## K$_{4}$Ge(P$_{2}$S$_{6}$)$_{2}$ (C2/c, no. 15)
revPBE results
remark: it relaxed far from the starting structure
formation energy: -0.66 eV per atom

## Gd5Si3 (P63/mcm)
PBE results
formation energy: -0.67 eV per atom

## wurtzite CdS (P63mc)
PBE results
formation energy: -0.66 eV per atom
observed: formation enthalpy -161.9 kJ/mol, or -0.839 eV/atom (hexagonal)

## pyrite-type RuS$_{2}$
PBE+D3 results
formation energy: -0.69 eV per atom
observed: formation enthalpy -206 kJ/mol, or -0.711 eV per atom

## klockmannite CuSe
revTPSS results
formation energy: 0.01 eV per atom
observed: formation enthalpy -39.5 kJ/mol (298 K)

## Heusler Co$_{2}$FeGe (Fm$\bar{3}$m, no. 225)
MS2 results
formation energy: -0.26 eV per atom
observed: formation enthalpy -46.39 kJ/mol, or -0.1202 eV/atom (powder, 298 K, high-temperature direct synthesis calorimetry)

## perovskite SmCrO$_{3}$
LAK results
formation energy: -3.20 eV per atom

## CsBiGeS4 (P21/c)
PBEsol results
formation energy: -0.69 eV per atom

## spessartine (Mn$_{3}$Al$_{2}$Si$_{3}$O$_{12}$)
r2SCAN+rVV10 results
formation energy: -2.85 eV per atom
observed: formation enthalpy -5695 kJ/mol (polycrystal)

## Ba$_{6}$SbB$_{3}$S$_{12}$ (P2$_{1}$/c, no. 14)
PBE results
formation energy: -1.43 eV per atom

## Cs2Hg3I8 (Cm)
rVV10 results
formation energy: -0.67 eV per atom

## vacancy-ordered double perovskite Cs$_{2}$SnBr$_{6}$ (Fm$\bar{3}$m, no. 225)
B3LYP results
formation energy: -1.36 eV per atom

## Cu3Au-type PdAu$_{3}$
optB86b-vdW results
formation energy: -0.07 eV per atom
observed: PdAu3 (alloy, Fm-3m): formation enthalpy -32 kJ/mol (298 K, direct reaction calorimetry)

## NbF$_{5}$ (C2/m, no. 12)
PBE results
remark: it relaxed far from the starting structure
formation energy: -3.12 eV per atom
observed: formation enthalpy -1813 kJ/mol (monoclinic, 298 K)

## Zn$_{3}$As$_{2}$ (P4$_{2}$/nmc, no. 137)
PBE+D3 results
formation energy: -0.07 eV per atom
observed: formation enthalpy -136 kJ/mol

## CrB-type ScSi
vdW-DF2 results
formation energy: -0.62 eV per atom

## Pb2NbO2(SeO3)2Cl (P21)
optB86b-vdW results
formation energy: -1.56 eV per atom

## SrIn$_{2}$As$_{2}$ (P6$_{3}$/mmc, no. 194)
PBE+D3 results
formation energy: -0.60 eV per atom

## Ba4Ga4SnSe12 (P-421c)
PBE+D3 results
formation energy: -1.20 eV per atom

## CoSb$_{3}$ (Im$\bar{3}$, no. 204)
r2SCAN+D4 results
formation energy: -0.15 eV per atom
observed: formation enthalpy -16 kcal/mol (single crystal, 298 K)

## Ta$_{2}$NiS$_{5}$ (Cmcm, no. 63)
revTPSS results
formation energy: -0.93 eV per atom

## rhombohedral CsGeBr$_{3}$
r2SCAN-L results
formation energy: -1.20 eV per atom

## LaPdBi (F-43m)
revPBE+D3 results
formation energy: -0.93 eV per atom

## Ca2Mg5Si8O22(OH)2 (C2/m)
r2SCAN+D4 results
formation energy: -3.03 eV per atom
observed: formation enthalpy -12355 kJ/mol, or -3.1232 eV/atom (tremolite, 298.15 K)